{"formula": "NbVO4", "sg": "Cmmm", "case": "4 GPa", "xc": "PBEsol", "first-shell V bond distance (max.) [angstrom]": 1.954, "(V − V0)/V0 [%]": -1.674}
{"formula": "ZnCdSSe", "sg": "P3m1", "xc": "HSEsol", "calculated smallest valence-to-conduction band gap at the same k-point [eV]": 1.606, "expt.": "Cd0.5Zn0.5S0.5Se0.5 (wurtzite, P63mc): band gap = 2.45 eV (film, 300 K, optical transmission)"}